Simulation summary

We ran GGA-PBEsol on AuIn2 (space group I4/mcm, no. 140) and found that its calculated band gap is 0.00 eV. Experiment gives AuIn2 (Fm-3m) a band gap of 0 eV (a metal, no gap). We ran HSE on ordered TiSe0.5S0.5 (space group P-6m2, no. 187) (3 + 3 superlattice) and found that its calculated band gap is 0.00 eV. When CoIr2Si2 (space group P-3m1, no. 164) is calculated with HSE, the calculated band gap is 0.00 eV. We ran DD-r²SCANH on IrTeF (space group P3m1, no. 156) and found that its calculated band gap is 1.53 eV. When Mg2TaPd3 (space group P4/mmm, no. 123) is calculated with LDA, the calculated band gap is 0.00 eV. We ran HSE on TiNbIr2SiGe (space group P3m1, no. 156) (1 + 1 superlattice) and found that its calculated band gap is 0.00 eV. When Co2Al2Ga (space group P-3m1, no. 164) is calculated with rMGGAC, the calculated band gap is 0.00 eV. When an isolated sheet of Sc2Se3 (two layers, parallel, Se over Sc) is calculated with WC, the calculated band gap is 1.33 eV. We ran GGA-PBEsol on Hf2GaB (space group R3m, no. 160) and found that its calculated band gap is 0.00 eV. When MgSiN2 (space group Cm, no. 8) is calculated with HSE, the calculated band gap is 3.77 eV. As measured, MgSiN2 (Pna21) has a band gap of 5.6 eV (X-ray emission and absorption). We ran HSE on SrCaAu2Zn2 (space group P2_1/c, no. 14) (2 + 2 superlattice) and found that its calculated band gap is 0.00 eV. We ran HSE on V2Rh (space group C2/m, no. 12) and found that its calculated band gap is 0.00 eV. When CaFeRuNi3 (space group P6/mmm) (2 + 2 superlattice) is calculated with GGA-PBEsol, the calculated band gap is 0.00 eV. When Cu3Sn (space group P6_3/mmc, no. 194) is calculated with LAK, the calculated band gap is 0.00 eV. In experiments on Cu3Sn (phase not stated), the band gap is 0 eV (a metal, no gap). When CrHfCN (space group Pmma) (2 + 2 superlattice) is calculated with HSEsol, the calculated band gap is 0.00 eV. When Ti2Pd2SiGe (space group P21/m) (2 + 2 superlattice) is calculated with LAK, the calculated band gap is 0.00 eV. When MoWPt2Pd2 (space group Pmm2, no. 25) (1 + 1 superlattice) is calculated with r²SCAN, the calculated band gap is 0.00 eV. We ran HSE on Mg4Ta2Pd3Pt3 (space group Pmma, no. 51) (2 + 2 superlattice) and found that its calculated band gap is 0.00 eV. When TaPtSe4 (space group P-3m1, no. 164) (2 + 2 superlattice) is calculated with HSE06+D3(BJ), the calculated band gap is 0.00 eV. When TlRbLi2TeSe (space group Pm, no. 6) (4 + 4 superlattice) is calculated with CAM-B3LYP, the calculated band gap is 4.43 eV. When TiPdSi (space group Pnma, no. 62) is calculated with optB88-vdW, the calculated band gap is 0.00 eV. We ran MS2 on BaAg2 (space group P6/mmm, no. 191) and found that its calculated band gap is 0.00 eV. When 2H-AgAlO2 is calculated with PBEsol+D3, the calculated band gap is 1.54 eV. In experiments on AgAlO2 (Pna21), the band gap is 2.83 eV. When SrCoPdGa (space group P2_1/m, no. 11) (2 + 2 superlattice) is calculated with GGA-PBEsol, the calculated band gap is 0.00 eV. When Hf4ZrTiN2 (space group Cmmm) (1 + 1 superlattice) is calculated with LDA, the calculated band gap is 0.00 eV. We ran r²SCAN+rVV10 on an isolated sheet of Sb2S2Te (two layers, parallel, S over Te) and found that its calculated band gap is 1.09 eV. When Hf4Mo (space group C2/m, no. 12) is calculated with BEEF-vdW, the calculated band gap is 0.00 eV. We ran HSE on CaZnP (space group C2/m, no. 12) and found that its calculated band gap is 1.24 eV. We ran r²SCAN on 2H-GeC and found that its calculated band gap is 2.69 eV. We ran HISS on Ba2Pt2InSnGe4 (space group P4mm, no. 99) (2 + 2 superlattice) and found that its calculated band gap is 0.00 eV. We ran rMS-RPBEl on RuSi2 (space group P4/mmm, no. 123) and found that its calculated band gap is 0.00 eV. We ran GGA-PBEsol on Ti2HfTaC2N2 (space group Cm, no. 8) (1 + 1 superlattice) and found that its calculated band gap is 0.00 eV.